Computed values

Pb2SeS (C2/m)
functional: DFT-r2SCAN
mean atomic volume: 28.0 Å³/atom

Zr2AgZn6 (P6/mmm)
functional: SG4
mean atomic volume: 16.1 Å³/atom

Cu2Sn (Fd-3m)
functional: PET-OMat-S (machine-learned potential)
mean atomic volume: 16.0 Å³/atom

2H delafossite AgAlO2, uniaxially strained by +1% along [0001]
functional: PBEsol+D3(BJ)
mean atomic volume: 10.8 Å³/atom
expt.: unstrained AgAlO2 (P63/mmc): volume 11.09 Å³/atom (diffraction)

FrKI2 (R-3m)
functional: PET-MAD-S 1.6+D3(BJ) (machine-learned potential)
mean atomic volume: 51.8 Å³/atom

MgSc3Ru2 (P4/mmm)
functional: PET-MAD-S 1.6 (machine-learned potential)
mean atomic volume: 18.9 Å³/atom

CrB-type CaSi (Cmcm)
functional: PET-OMAD-S (machine-learned potential)
mean atomic volume: 23.0 Å³/atom
expt.: volume 24.22 Å³/atom (diffraction)

InAl4P2Sb3 (Cm)
functional: DFT-r2SCAN
mean atomic volume: 26.4 Å³/atom

SiSSe (C2/m), at p = 1 GPa
functional: HSE06+D3
mean atomic volume: 25.6 Å³/atom

Ti6PtPd (Pm-3)
functional: SCAN+rVV10
mean atomic volume: 15.7 Å³/atom

Si6CSn2Ge3 (C2)
functional: DFT-PBEsol
mean atomic volume: 20.5 Å³/atom

MgCu2SnOSe3 (Cm)
functional: DFT-r2SCAN
mean atomic volume: 20.6 Å³/atom

SrCaLa2Pt8 (C2/m)
functional: r²SCAN+SOC
mean atomic volume: 22.8 Å³/atom

Li2TlAsI6 (R-3), +1% uniaxial strain along [0001]
functional: DFT-PBEsol
mean atomic volume: 36.1 Å³/atom

MgZn2S3 (R3m)
functional: DFT (LDA)
mean atomic volume: 20.1 Å³/atom

MoNi2 (C2/c)
functional: MACE-MPA-0 (machine-learned potential)
mean atomic volume: 12.5 Å³/atom